DFT results

Ta3GaC (Cmcm) | DFT-PBEsol | density: 14.42 g/cm³ | energy relative to competing phases: -4 meV/atom | DOS at E$_{F}$: 0.40 per eV per atom
CdTe | DFT-r2SCAN | atomic volume: 35.2 Å³/atom; vs measured: volume 34.01 Å³/atom (diffraction)
V$_{4}$FeNiO$_{12}$ (C2) | r2SCAN+U | calculated minimum direct band gap: 1.28 eV
AuReTa$_{6}$ (Pm$\bar{3}$), (111) face | r2SCAN+rVV10 | workfunction: 4.03 eV